{"formula": "MoSi2-type FeAl2", "sg": "I4/mmm", "xc": "MACE-MPA-0 (machine-learned potential)", "bulk elastic modulus [GPa]": 141}
{"formula": "ordered W0.25Mo0.75Se0.5Te1.5", "sg": "P3m1, trigonal", "case": "uniaxial strain ∥ [0001]: -0.75%", "xc": "rVV10", "a [Å]": 3.538, "cell parameter along the c axis [Å]": 27.76, "crystal density [g/cc]": 7.702, "average nearest-neighbor distance [Å]": 2.705, "minimum first-shell distance around W [Å]": 2.605, "d_max from W to its first coordination shell [Å]": 2.764}
{"formula": "Mn3Ir", "sg": "P63/mmc, hexagonal", "case": "-2.25% uniaxial deformation along [1-100], cell otherwise fixed", "xc": "PBE", "average nearest-neighbor distance [Å]": 2.437, "minimum first-shell distance around Mn [Å]": 2.402, "d_max from Mn to its first coordination shell [Å]": 2.746}
{"formula": "TiSn3Se8", "sg": "P-3m1, trigonal", "xc": "LDA", "remark": "doubtful: it includes the strain energy of another functional's geometry", "formation energy per atom [eV per atom]": -0.5}
{"formula": "HfSiO4", "sg": "P-3m1, trigonal", "xc": "RPBE", "calculated band gap [eV]": 4.0, "experiment": "HfSiO4 (amorphous): band gap = 6.0 eV"}
{"formula": "K2MgHfO4", "sg": "C2/m, monoclinic", "case": "uniaxial strain ∥ [001]: -1%", "xc": "PBEsol", "volume per atom [Å3/atom]": 13}
{"formula": "Sc2Ge2Se5", "sg": "P-3m1", "xc": "B3LYP", "calculated smallest direct gap [eV]": 1.795}
{"formula": "ferroelectric orthorhombic HfO2", "case": "uniaxial strain ∥ [100]: +1%", "xc": "PBE", "d_max from Hf to its first coordination shell [Å]": 2.296, "average strain perpendicular to the loading direction [%]": -0.205}
{"formula": "PbSiCSn", "sg": "P3m1", "xc": "PBE", "DOS near EF (about ±0.4 eV) [states/eV per atom]": 0.339}
{"formula": "ordered MoSe0.25S1.75", "sg": "Cm, monoclinic", "case": "biaxially strained by +1.5% in the (001) plane", "xc": "MACE-MPA-0+D3(BJ) (machine-learned potential)", "E(ε) − E(0) [meV atom⁻¹]": 4.405, "mean in-plane stress σ∥ (positive = tensile) [GPa]": 2.521}
{"formula": "Fe2Co3Ni", "sg": "Cm", "case": "+2.25% biaxial strain in the (100) plane", "xc": "RPBE", "remark": "doubtful: it includes the strain energy of another functional's geometry", "E(ε) − E(0) [meV atom⁻¹]": -1.767}
{"formula": "ordered AlP0.6As0.4", "sg": "R3m, rhombohedral", "xc": "PBE", "electron effective mass m* [m0]": 0.33}
{"formula": "InGaO3", "sg": "C2/m, monoclinic", "xc": "SevenNet-0+D3(BJ) (machine-learned potential)", "volume per atom [Å3/atom]": 12, "experiment": "InGaO3 (P63/mmc): volume = 11.42 Å³/atom (diffraction)"}
{"formula": "ordered In0.8Ga0.2Sb", "sg": "R3m, rhombohedral", "xc": "LDA", "remark": "doubtful: it includes the strain energy of another functional's geometry", "formation energy per atom [eV per atom]": -0.1}
{"formula": "ordered SnSSe0.5Te0.5", "sg": "P3m1, trigonal", "case": "biaxially strained by +1% in the (0001) plane", "xc": "PBE+D3(BJ)", "strain perpendicular to the (0001) plane [%]": -1.019}
{"formula": "InAlO3", "sg": "R-3c", "xc": "PBEsol", "hole conductivity effective mass (directional harmonic mean) [m0]": 1.738, "G_Hill [GPa]": 76.40, "Hill-averaged Young's modulus [GPa]": 202.9, "stiffness matrix element C11 [GPa]": 328.9, "stiffness matrix element C12 [GPa]": 228.9}